Calculated properties

According to DD-r2SCANH with spin-orbit coupling, K<sub>2</sub>TiWO<sub>6</sub> [R3m, No. 160] has a calculated bandgap energy of 4.0 eV.
At the DFT-r2SCAN level, Si<sub>2</sub>O(PO<sub>4</sub>)<sub>2</sub> [C2/m, No. 12] shows a ρ of 2.37 g/cc, an energy above the convex hull of competing phases of 77 meV atom⁻¹ and an E<sub>coh</sub> of 5.76 eV per atom.
Measurements on CsPO2S (P21/c) find a volume of 23.69 Å³/atom (diffraction). At the r2SCAN+rVV10 level, CsPO<sub>2</sub>S [P-1, No. 2] shows an average volume per atom of 23 Å^3/atom.
At the DFT-PBEsol level, Li<sub>2</sub>GeWO<sub>6</sub> [R3, No. 146] shows a ρ of 6.42 g/cc.
At the r2SCAN+rVV10 level, SnOF<sub>2</sub> [C2/c, No. 15] shows a ¹¹⁹Sn Mössbauer quadrupole splitting ΔE<sub>Q</sub> of 2.78 mm/s.
At the r2SCAN+rVV10 level, Pt<sub>2</sub>InSe<sub>3</sub> [P-3m1, No. 164] shows an α<sub>sol</sub> (flat surface) of 48 %, a LSPR quality factor −ε′/ε″ (λ = 633 nm) of 0.00 and a spectral reflectance at 633 nm of 45 %.
At the DFT-HSE06 level, Cs2GeCl4 [Cmcm] shows a calculated bandgap energy of 2.8 eV.
At the HSE06+D3 level, In<sub>3</sub>AsSe<sub>3</sub> [R3m, No. 160] shows a calculated E<sub>g</sub> (direct) of 0.96 eV, a ρ of 5.84 g/cc and an energy above the convex hull of competing phases of 20 meV atom⁻¹.
At the DFT-r2SCAN level, Y2CF [R-3m] shows an average volume per atom of 18 Å^3/atom.
According to r2SCAN+rVV10, K<sub>2</sub>SiP<sub>2</sub> [Ibam, No. 72] has a calculated E<sub>g</sub> (direct) of 2.01 eV.
According to r2SCAN+U, LiNbO3-type FeScO3 [R3c] has a total magnetic moment per atom of 0.0 μ_B/atom.
According to DFT-r2SCAN, K3NaCl4 [Pm-3m] has an average volume per atom of 29 Å^3/atom.
According to DFT-r2SCAN, KBi<sub>2</sub>O<sub>2</sub>Cl<sub>3</sub> [Cmcm, No. 63] (remark: without LO-TO splitting) has a highest phonon wavenumber at q = 0 (without LO–TO splitting) of 514 1/cm.
At the r2SCAN+rVV10 level, dicalcium plumbide (Ca<sub>2</sub>Pb) [P6<sub>3</sub>/mmc, No. 194] shows an average volume per atom of 30 Å^3/atom.
At the DFT-r2SCAN level, KNa<sub>2</sub>B<sub>3</sub>O<sub>6</sub> [Cc, No. 9] (remark: without LO-TO splitting) shows a highest phonon wavenumber at q = 0 (without LO–TO splitting) of 1567 1/cm.
At the DFT-r2SCAN level, AlB2-type niobium diboride shows a r2SCAN electron-phonon resistivity at room temperature in the lowest-resistivity direction of 9.90 μΩ·cm, a maximum-to-minimum directional resistivity ratio from the r²SCAN functional of 1.01, a phonon-limited electrical resistivity at 77 K from the Ziman formula of 0.94 μΩ·cm, a phonon-limited (1/ρ)(dρ/dT) at room temperature from r2SCAN of 0.44 % per K, a τ<sub>Drude</sub> (300 K, r2SCAN) of 6.6 fs and a Drude plasma frequency calculated with r2SCAN of 8.66 eV.
According to DFT-PBEsol, Na<sub>5</sub>Sb<sub>2</sub>H [Amm2, No. 38] has a formation energy of -0.3 eV per atom.
According to r2SCAN+rVV10, rubidium calcium bromide (RbCaBr<sub>3</sub>) [Pnma, No. 62] has an average volume per atom of 34 Å^3/atom.
According to DFT-r2SCAN, Ni<sub>5</sub>PdGaTe<sub>2</sub> [I4mm, No. 107] (remark: the magnetic order is undecided) has a maximum local moment m<sub>max</sub> of 0.12 μB, a saturation magnetisation μ_0M_s of 0.01 T, an abs(P(E<sub>F</sub>)) of 0.0 % and a ferromagnetic stabilization energy relative to the lowest competing magnetic order of 0.0 meV per magnetic atom.
According to r2SCAN+rVV10, hafnium oxysulfide (HfOS) [P4/nmm, No. 129] has a total magnetic moment per atom of 0.0 μ_B/atom.
At the r2SCAN+rVV10 level, Rb<sub>2</sub>Au<sub>3</sub>TlSb<sub>2</sub> [R-3m, No. 166] shows a total magnetic moment per atom of 0.0 μ_B/atom.
At the DFT-HSE06 level, KGaSbH [P6<sub>3</sub>mc, No. 186] shows a calculated E<sub>g</sub> (direct) of 1.54 eV and a ρ of 3.82 g/cc.
According to Boltzmann equation in PET-MAD, on a structure that the potential relaxed and DFT didn't, sodium iodide (NaI) [R-3m, No. 166] (temperature: 200) has a relative weight of the Wigner coherence term in κ<sub>lat</sub> at 200 K (BTE with an ML interatomic potential) of 6 %, a τ<sub>4ph</sub>⁻¹/τ<sub>tot</sub>⁻¹ for heat-carrying phonons at T = 200 K (machine-learned potential, Boltzmann equation) of 16 % and a phonon mean free path at 50% cumulative lattice thermal conductivity at 200 K (BTE, machine-learning potential) of 18.2 nm.
According to DFT-r2SCAN, MgZn<sub>5</sub>O<sub>6</sub> [P3m1, No. 156] has an average volume per atom of 12 Å^3/atom.
At the r2SCAN+rVV10 level, potassium tetraselenotungstate (K<sub>2</sub>WSe<sub>4</sub>) [Pnma, No. 62] shows a ρ of 4.45 g/cc, an energy above the convex hull of competing phases of -48 meV atom⁻¹ and an E<sub>coh</sub> of 3.95 eV per atom.
According to r2SCAN+rVV10, Hg<sub>2</sub>CdCl<sub>2</sub>F<sub>4</sub> [P-3m1, No. 164] has a ρ of 7.03 g/cc, an energy above the convex hull of competing phases of 3 meV atom⁻¹ and an E<sub>coh</sub> of 2.67 eV per atom.
According to DFT-r2SCAN, LiMn3N [Pm-3m] has a ρ of 4.93 g/cc, an energy above the convex hull of competing phases of 90 meV atom⁻¹, an E<sub>coh</sub> of 3.48 eV per atom and a DOS at the Fermi level of 0.47 per eV per atom.
According to DFT-r2SCAN, Sr2TiGeO6 [P4/mmm] (remark: without LO-TO splitting) has a highest phonon wavenumber at q = 0 (without LO–TO splitting) of 798 1/cm.
According to DFT-r2SCAN, ZrNb<sub>3</sub> [Cmcm, No. 63] has a formation energy of 0.1 eV per atom.
At the r2SCAN+rVV10 level, RbTl<sub>2</sub>BSe<sub>3</sub> [P2<sub>1</sub>/m, No. 11] shows a ρ of 6.19 g/cc, an energy above the convex hull of competing phases of 5 meV atom⁻¹ and an E<sub>coh</sub> of 3.48 eV per atom.
According to r2SCAN+rVV10, schafarzikite-type zinc antimonite has a ρ of 5.82 g/cc, an energy above the convex hull of competing phases of -10 meV atom⁻¹ and an E<sub>coh</sub> of 4.19 eV per atom.
At the DFT-r2SCAN level, Eu<sub>3</sub>MgSi<sub>2</sub>O<sub>8</sub> [P-3, No. 147] (remark: the magnetic order is undecided) shows a maximum local moment m<sub>max</sub> of 6.86 μB and a saturation magnetisation μ_0M_s of 1.38 T.